CdZn2O3 (Cc), (010) surface, 10.1 Å film
functional: r²SCAN+D4
computed minimum vertical band gap: 0.989 eV

NbMoAs₄ (P2/m)
functional: LDA
remark: doubtful: it includes the strain energy of another functional's geometry
ΔEf: -0.4 eV atom⁻¹

ordered Mg₀.₅Cd₀.₂₅Hg₀.₂₅Se (I4̄2m)
functional: GGA-PBEsol
computed maximum gap around the Fermi energy: 0.977 eV
computed energy gap between occupied and unoccupied states: 0.977 eV

V5Mo7 (C2/m), (100) surface, 19.4 Å film
functional: HSE12s
computed band-gap energy: 0.0 eV

Sc₃Rh₄Cu (R3̄m), (101̄0) surface plane, 5.1 Å thick
functional: GGA-PBEsol
surface formation energy: 2.1 J/m^2

TaNbMo2S8 (Pmm2)
functional: r²SCAN+D3(BJ)
D(E) averaged from about 0.4 eV below to about 0.4 eV above EF: 0.333 states/eV per atom

Pt₈Au (I4/mmm)
functional: BEEF-vdW
D(E) averaged from about 0.4 eV below to about 0.4 eV above EF: 1.491 states/eV per atom

ordered K₀.₅Li₀.₅CuCl₂ (I222), (001) surface plane, 12.0 Å thick
functional: HSE
IP: 6.3 eV

PbMnBr₄ (P2/m), nanosheet, 3-layer stack
functional: rVV10
highest spin moment of any atom: 4.531 μB

V₅Pd₇ (C2/m), (100) surface plane, 4.1 Å thick
functional: GGA-PBEsol
remark: doubtful
surface formation energy: 2.4 J/m^2

SiTe₂, substitutional tin impurity at the silicon site in a sheet, 1/8 substitution
functional: HISS
remark: doubtful
IP: 5.9 eV

K2NiF4-type Sr₂RuO₄, (100) surface plane, 9.6 Å thick
functional: r²SCAN
surface formation energy: 1.3 J/m^2

BeCd4Te5 (Imm2)
functional: r²SCAN
computed band-gap energy: 1.4 eV

hexagonal LiO (P6₃/mmc), substitutional magnesium impurity at the lithium site (site 2 of 2), 1/16 substitution
functional: HSE
ΔE_sub: 1.1 eV

angelellite (Fe4As2O11) (P-1)
functional: GGA-PBEsol
remark: not the ground state
average volume per atom: 11 Å³/atom
measured: volume 11.08 Å³/atom (diffraction)

La2IrRu2Ni (C2/m)
functional: vdW-DF-C09
remark: doubtful: it includes the strain energy of another functional's geometry
mixing energy relative to La₂Ru₃Ni and La₂Ir₃Ni in the R3̄m structure: 1.442 meV atom⁻¹